Q: What does CHGNet 0.3.0 (machine-learned potential) give for SSeZn2 in P-4m2, #115?
A: The volume is 22 Å³/atom.

Q: What does GGA-PBEsol give for In4Al2N4AsP in Cm (+2% uniaxial strain along [010])?
A: The volume is 17 Å³/atom.

Task: estimate the GGA-PBEsol result for Cu2ZnGeTe4 in I-42m.
Answer: volume 27 Å³/atom

Q: What does SevenNet-0 (machine-learned potential) give for Li2PtC2 in P-3m1 (+1% uniaxial strain along [11-20])?
A: The volume is 14 Å³/atom.

Task: estimate the MACE-MPA-0+D3(BJ) (machine-learned potential) result for cubic BaO3Ti in Pm-3m, #221 (-1% biaxial strain in the (111) plane).
Answer: volume 13 Å³/atom
In the lab, unstrained BaO3Ti (Pm-3m) shows a volume of 12.86 Å³/atom (diffraction).

Task: estimate the GGA-PBEsol result for SiZr in Cmcm, #63.
Answer: volume 20 Å³/atom
In experiments on it, the volume is 17.49 Å³/atom (diffraction).

Task: estimate the LDA result for CoH3Sn in Cmcm, #63 (at 4 GPa).
Answer: volume 9 Å³/atom

Task: estimate the r²SCAN result for MoSi6W2 in I4/mmm, #139.
Answer: volume 13 Å³/atom

Q: What does GFN1-xTB (tight binding) give for CNTiV in P4/mmm, #123 (+2% uniaxial strain along [001])?
A: The volume is 9 Å³/atom.

Q: What does GGA-PBEsol give for YSc4In2N7 in Cm (+3.6% uniaxial strain along [010])?
A: The volume is 12 Å³/atom.

Q: What does r²SCAN give for NbMo in Cmmm?
A: The volume is 17 Å³/atom.

Q: What does Stillinger-Weber (force field) give for TeZn in P6_3mc, #186?
A: The volume is 28 Å³/atom.
When TeZn (F-43m) is measured, the volume is 28.08 Å³/atom (diffraction).

Q: What does GGA-PBE give for BrNbO2 in P4/mmm, #123?
A: The volume is 20 Å³/atom.

Task: estimate the PET-OMAD-S (machine-learned potential) result for CN2Ta3 in Pmm2, #25 (-1.6% uniaxial strain along [100]).
Answer: volume 11 Å³/atom

Q: What does GGA-PBE give for GaN2Sc in P3m1, #156 (+3% biaxial strain in the (11-20) plane)?
A: The volume is 14 Å³/atom.

Q: What does GGA-PBEsol give for gamma′-Co3Ta?
A: The volume is 12 Å³/atom.
In experiments on it, the volume is 12.36 Å³/atom (diffraction).

Q: What does GGA-PBEsol give for ZrS2 in P21/c (-2.4% biaxial strain in the (001) plane)?
A: The volume is 19 Å³/atom.

Task: estimate the rev-vdW-DF2 result for NbScSe2Te2 in P-6m2, #187.
Answer: volume 26 Å³/atom

Q: What does r²SCAN give for LaN2OTa in Fmmm, #69 (-1% uniaxial strain along [010])?
A: The volume is 13 Å³/atom.

Q: What does LDA give for PbZnSe2 in P63mc?
A: The volume is 26 Å³/atom.

Task: estimate the GGA-PBEsol result for GeNi3Pd3Si2 in Pm, #6.
Answer: volume 13 Å³/atom

Q: What does MACE-MPA-0 (machine-learned potential) give for Ge2InO6Ta in P4/mmm, #123?
A: The volume is 14 Å³/atom.

Task: estimate the GGA-PBE result for B4Co3Ni5 in Amm2, #38 (-1% biaxial strain in the (001) plane).
Answer: volume 9 Å³/atom

Q: What does GGA-PBE give for GeNiPtSi in P4mm, #99 (+1.5% biaxial strain in the (010) plane)?
A: The volume is 14 Å³/atom.

Task: estimate the PET-OMat-S (machine-learned potential) result for CrWB2 in Amm2 (-1.2% biaxial strain in the (100) plane).
Answer: volume 9 Å³/atom

Q: What does LDA give for Br2CuNa in R-3m, #166?
A: The volume is 21 Å³/atom.

Q: What does r2SCAN+rVV10 give for FeSe in P4/nmm, #129 (remark: doubtful)?
A: The volume is 18 Å³/atom.
Measurements on FeSe (P4/nmm) find a volume of 19.66 Å³/atom (295 K, diffraction).

Task: estimate the GGA-PBE result for Ba4CaO5 in I4/mmm (+1.6% biaxial strain in the (100) plane).
Answer: volume 21 Å³/atom

Task: estimate the GGA-PBEsol result for C2SiZr in P6_3mc, #186 (-3% biaxial strain in the (10-10) plane).
Answer: volume 13 Å³/atom

Task: estimate the PET-OMat-S (machine-learned potential) result for S in Pm-3m, #221 (at 4.5 GPa).
Answer: volume 16 Å³/atom
In experiments on S (Fddd) at ambient pressure, the volume is 26.15 Å³/atom (293 K, diffraction).

Q: What does SevenNet-0 (machine-learned potential) give for Br6CuK2Pb in Fm-3m, #225?
A: The volume is 34 Å³/atom.

Q: What does PBE+D3(BJ) give for HgMg2SeTe2 in P3m1?
A: The volume is 32 Å³/atom.